Formula & Symmetry & Functional & Remark & Result & expt. \\
\hline
CuNiP & No. 216 & DFT-r2SCAN & metallic, and in good metals electrons carry most of the heat & electronic thermal conductivity by Wiedemann Franz at 300 K 92 W/(m K); bulk over shear modulus 2.72; longitudinal sound speed 6.00 km/s; transverse sound speed 2.98 km/s; mean sound speed 3.35 km/s; Debye temperature 429 K; minimum lattice thermal conductivity 1.2 W/(m K) & - \\
AuIn$_{4}$Ni & No. 123 & DFT-r2SCAN & metallic, and in good metals electrons carry most of the heat & electronic thermal conductivity by Wiedemann Franz at 300 K 110 W/(m K); bulk over shear modulus 2.54; longitudinal sound speed 3.74 km/s; transverse sound speed 1.90 km/s; mean sound speed 2.13 km/s; Debye temperature 228 K; minimum lattice thermal conductivity 0.54 W/(m K) & - \\
C$_{2}$TiV & No. 166 & DFT-r2SCAN & metallic, and in good metals electrons carry most of the heat & electronic thermal conductivity by Wiedemann Franz at 300 K 26 W/(m K); bulk over shear modulus 1.35; longitudinal sound speed 10.4 km/s; transverse sound speed 6.35 km/s; mean sound speed 7.01 km/s; Debye temperature 987 K; minimum lattice thermal conductivity 2.9 W/(m K) & - \\
Ti3NbN4 & Pm-3m & DFT-r2SCAN & metallic, and in good metals electrons carry most of the heat & electronic thermal conductivity by Wiedemann Franz at 300 K 28 W/(m K); bulk over shear modulus 1.60; longitudinal sound speed 9.51 km/s; transverse sound speed 5.55 km/s; mean sound speed 6.16 km/s; Debye temperature 855 K; minimum lattice thermal conductivity 2.5 W/(m K) & - \\
GeHf$_{2}$ & No. 140 & DFT-r2SCAN & metallic, and in good metals electrons carry most of the heat & electronic thermal conductivity by Wiedemann Franz at 300 K 31 W/(m K); bulk over shear modulus 1.39; longitudinal sound speed 4.73 km/s; transverse sound speed 2.87 km/s; mean sound speed 3.17 km/s; Debye temperature 353 K; minimum lattice thermal conductivity 0.81 W/(m K) & - \\
LaLuO$_{2}$ & No. 166 & DFT-r2SCAN & metallic, and in good metals electrons carry most of the heat & electronic thermal conductivity by Wiedemann Franz at 300 K (PBEsol) 49 W/(m K); bulk over shear modulus 1.35; longitudinal sound speed 5.20 km/s; transverse sound speed 3.18 km/s; mean sound speed 3.51 km/s; Debye temperature 423 K; minimum lattice thermal conductivity 1.1 W/(m K) & - \\
Mo$_{4}$Ti & No. 166 & DFT-r2SCAN & metallic, and in good metals electrons carry most of the heat & electronic thermal conductivity by Wiedemann Franz at 300 K 97 W/(m K); bulk over shear modulus 2.40; longitudinal sound speed 6.35 km/s; transverse sound speed 3.28 km/s; mean sound speed 3.68 km/s; Debye temperature 438 K; minimum lattice thermal conductivity 1.2 W/(m K) & - \\
Y2IrAl4Ge2 & I4/mmm & DFT-r2SCAN & metallic, and in good metals electrons carry most of the heat & electronic thermal conductivity by Wiedemann Franz at 300 K 27 W/(m K); bulk over shear modulus 1.52; longitudinal sound speed 5.64 km/s; transverse sound speed 3.34 km/s; mean sound speed 3.70 km/s; Debye temperature 411 K; minimum lattice thermal conductivity 0.96 W/(m K) & - \\
Ba$_{4}$PdZn$_{3}$ & No. 25 & DFT-r2SCAN & metallic, and in good metals electrons carry most of the heat & electronic thermal conductivity by Wiedemann Franz at 300 K 5.7 W/(m K); bulk over shear modulus 2.93; longitudinal sound speed 2.37 km/s; transverse sound speed 1.15 km/s; mean sound speed 1.29 km/s; Debye temperature 118 K; minimum lattice thermal conductivity 0.24 W/(m K) & - \\
CaPdCuGe2 & I-4m2 & DFT-r2SCAN & metallic, and in good metals electrons carry most of the heat & electronic thermal conductivity by Wiedemann Franz at 300 K 38 W/(m K); bulk over shear modulus 2.60; longitudinal sound speed 4.62 km/s; transverse sound speed 2.33 km/s; mean sound speed 2.61 km/s; Debye temperature 296 K; minimum lattice thermal conductivity 0.75 W/(m K) & - \\
LaPd & Cmcm & DFT-r2SCAN & metallic, and in good metals electrons carry most of the heat & electronic thermal conductivity by Wiedemann Franz at 300 K 32 W/(m K); bulk over shear modulus 4.01; longitudinal sound speed 3.43 km/s; transverse sound speed 1.49 km/s; mean sound speed 1.68 km/s; Debye temperature 170 K; minimum lattice thermal conductivity 0.41 W/(m K) & - \\
La3Sn7 & Cmmm & DFT-r2SCAN & metallic, and in good metals electrons carry most of the heat & electronic thermal conductivity by Wiedemann Franz at 300 K 8.8 W/(m K); bulk over shear modulus 1.85; longitudinal sound speed 3.63 km/s; transverse sound speed 2.03 km/s; mean sound speed 2.26 km/s; Debye temperature 219 K; minimum lattice thermal conductivity 0.45 W/(m K) & - \\
ScHf5N6 & C2/m & DFT-r2SCAN & metallic, and in good metals electrons carry most of the heat & electronic thermal conductivity by Wiedemann Franz at 300 K 46 W/(m K); bulk over shear modulus 1.57; longitudinal sound speed 6.40 km/s; transverse sound speed 3.76 km/s; mean sound speed 4.16 km/s; Debye temperature 549 K; minimum lattice thermal conductivity 1.5 W/(m K) & - \\
Sc5As4S & Immm & DFT-r2SCAN & metallic, and in good metals electrons carry most of the heat & electronic thermal conductivity by Wiedemann Franz at 300 K 41 W/(m K); bulk over shear modulus 1.44; longitudinal sound speed 6.25 km/s; transverse sound speed 3.75 km/s; mean sound speed 4.15 km/s; Debye temperature 456 K; minimum lattice thermal conductivity 1.0 W/(m K) & - \\
PdGa5 & I4/mcm & DFT-r2SCAN & metallic, and in good metals electrons carry most of the heat & electronic thermal conductivity by Wiedemann Franz at 300 K 33 W/(m K); bulk over shear modulus 1.98; longitudinal sound speed 4.44 km/s; transverse sound speed 2.44 km/s; mean sound speed 2.72 km/s; Debye temperature 315 K; minimum lattice thermal conductivity 0.78 W/(m K) & Debye temperature = 304 K (single crystal, calorimetric, T³ term of normal-state heat capacity) \\
Ca$_{2}$Ir$_{3}$Si & No. 166 & DFT-r2SCAN & metallic, and in good metals electrons carry most of the heat & electronic thermal conductivity by Wiedemann Franz at 300 K 10 W/(m K); bulk over shear modulus 2.44; longitudinal sound speed 4.74 km/s; transverse sound speed 2.44 km/s; mean sound speed 2.73 km/s; Debye temperature 315 K; minimum lattice thermal conductivity 0.80 W/(m K) & - \\
Cu$_{3}$GaS$_{4}$ & No. 121 & DFT-r2SCAN & metallic, and in good metals electrons carry most of the heat & electronic thermal conductivity by Wiedemann Franz at 300 K 26 W/(m K); bulk over shear modulus 3.33; longitudinal sound speed 5.24 km/s; transverse sound speed 2.43 km/s; mean sound speed 2.74 km/s; Debye temperature 311 K; minimum lattice thermal conductivity 0.82 W/(m K) & - \\
CuDySi & No. 194 & DFT-r2SCAN & metallic, and in good metals electrons carry most of the heat & electronic thermal conductivity by Wiedemann Franz at 300 K 16 W/(m K); bulk over shear modulus 1.64; longitudinal sound speed 4.94 km/s; transverse sound speed 2.86 km/s; mean sound speed 3.18 km/s; Debye temperature 359 K; minimum lattice thermal conductivity 0.85 W/(m K) & - \\
Ag$_{2}$BPd$_{6}$ & No. 225 & DFT-r2SCAN & metallic, and in good metals electrons carry most of the heat & electronic thermal conductivity by Wiedemann Franz at 300 K 250 W/(m K); bulk over shear modulus 3.73; longitudinal sound speed 4.44 km/s; transverse sound speed 1.97 km/s; mean sound speed 2.22 km/s; Debye temperature 270 K; minimum lattice thermal conductivity 0.78 W/(m K) & - \\
MgZr$_{2}$ & No. 166 & DFT-r2SCAN & metallic, and in good metals electrons carry most of the heat & electronic thermal conductivity by Wiedemann Franz at 300 K 13 W/(m K); bulk over shear modulus 1.60; longitudinal sound speed 5.21 km/s; transverse sound speed 3.04 km/s; mean sound speed 3.37 km/s; Debye temperature 350 K; minimum lattice thermal conductivity 0.77 W/(m K) & - \\
IrLi & No. 187 & DFT-r2SCAN & metallic, and in good metals electrons carry most of the heat & electronic thermal conductivity by Wiedemann Franz at 300 K 73 W/(m K); bulk over shear modulus 2.39; longitudinal sound speed 4.43 km/s; transverse sound speed 2.30 km/s; mean sound speed 2.57 km/s; Debye temperature 324 K; minimum lattice thermal conductivity 0.90 W/(m K) & - \\
LaPd$_{4}$Te$_{2}$ & No. 136 & DFT-r2SCAN & metallic, and in good metals electrons carry most of the heat & electronic thermal conductivity by Wiedemann Franz at 300 K 7.7 W/(m K); bulk over shear modulus 3.67; longitudinal sound speed 4.02 km/s; transverse sound speed 1.79 km/s; mean sound speed 2.02 km/s; Debye temperature 221 K; minimum lattice thermal conductivity 0.57 W/(m K) & - \\
Ca$_{2}$Cu$_{2}$Si$_{3}$ & No. 63 & DFT-r2SCAN & metallic, and in good metals electrons carry most of the heat & electronic thermal conductivity by Wiedemann Franz at 300 K 27 W/(m K); bulk over shear modulus 1.42; longitudinal sound speed 6.43 km/s; transverse sound speed 3.87 km/s; mean sound speed 4.28 km/s; Debye temperature 488 K; minimum lattice thermal conductivity 1.2 W/(m K) & - \\
MoNiP$_{2}$ & No. 194 & DFT-r2SCAN & metallic, and in good metals electrons carry most of the heat & electronic thermal conductivity by Wiedemann Franz at 300 K 34 W/(m K); bulk over shear modulus 1.71; longitudinal sound speed 7.27 km/s; transverse sound speed 4.17 km/s; mean sound speed 4.63 km/s; Debye temperature 581 K; minimum lattice thermal conductivity 1.5 W/(m K) & - \\
NiYZn$_{4}$ & No. 187 & DFT-r2SCAN & metallic, and in good metals electrons carry most of the heat & electronic thermal conductivity by Wiedemann Franz at 300 K 27 W/(m K); bulk over shear modulus 1.99; longitudinal sound speed 4.93 km/s; transverse sound speed 2.71 km/s; mean sound speed 3.02 km/s; Debye temperature 358 K; minimum lattice thermal conductivity 0.92 W/(m K) & - \\
Cu$_{2}$P$_{2}$Ti & No. 164 & DFT-r2SCAN & metallic, and in good metals electrons carry most of the heat & electronic thermal conductivity by Wiedemann Franz at 300 K 25 W/(m K); bulk over shear modulus 2.03; longitudinal sound speed 6.46 km/s; transverse sound speed 3.52 km/s; mean sound speed 3.93 km/s; Debye temperature 483 K; minimum lattice thermal conductivity 1.3 W/(m K) & - \\
CoPtSi & No. 216 & DFT-r2SCAN & metallic, and in good metals electrons carry most of the heat & electronic thermal conductivity by Wiedemann Franz at 300 K 180 W/(m K); bulk over shear modulus 2.06; longitudinal sound speed 4.95 km/s; transverse sound speed 2.69 km/s; mean sound speed 3.00 km/s; Debye temperature 372 K; minimum lattice thermal conductivity 1.0 W/(m K) & - \\
AuCa$_{4}$Zn & No. 123 & DFT-r2SCAN & metallic, and in good metals electrons carry most of the heat & electronic thermal conductivity by Wiedemann Franz at 300 K 39 W/(m K); bulk over shear modulus 1.84; longitudinal sound speed 3.61 km/s; transverse sound speed 2.03 km/s; mean sound speed 2.26 km/s; Debye temperature 217 K; minimum lattice thermal conductivity 0.44 W/(m K) & - \\
Au$_{3}$MnPd$_{4}$ & No. 139 & DFT-r2SCAN & metallic, and in good metals electrons carry most of the heat & electronic thermal conductivity by Wiedemann Franz at 300 K (PBEsol) 180 W/(m K); bulk over shear modulus 3.59; longitudinal sound speed 3.98 km/s; transverse sound speed 1.79 km/s; mean sound speed 2.02 km/s; Debye temperature 240 K; minimum lattice thermal conductivity 0.67 W/(m K) & - \\
Al$_{2}$CuV & No. 123 & DFT-r2SCAN & metallic, and in good metals electrons carry most of the heat & electronic thermal conductivity by Wiedemann Franz at 300 K 79 W/(m K); bulk over shear modulus 1.75; longitudinal sound speed 6.53 km/s; transverse sound speed 3.72 km/s; mean sound speed 4.13 km/s; Debye temperature 515 K; minimum lattice thermal conductivity 1.4 W/(m K) & - \\
LaMg5Ag2 & Immm & DFT-r2SCAN & metallic, and in good metals electrons carry most of the heat & electronic thermal conductivity by Wiedemann Franz at 300 K 43 W/(m K); bulk over shear modulus 2.67; longitudinal sound speed 4.20 km/s; transverse sound speed 2.10 km/s; mean sound speed 2.35 km/s; Debye temperature 244 K; minimum lattice thermal conductivity 0.57 W/(m K) & - \\
Pd$_{7}$Se$_{4}$ & No. 18 & DFT-r2SCAN & metallic, and in good metals electrons carry most of the heat & electronic thermal conductivity by Wiedemann Franz at 300 K 7.9 W/(m K); bulk over shear modulus 4.14; longitudinal sound speed 4.16 km/s; transverse sound speed 1.78 km/s; mean sound speed 2.01 km/s; Debye temperature 230 K; minimum lattice thermal conductivity 0.64 W/(m K) & - \\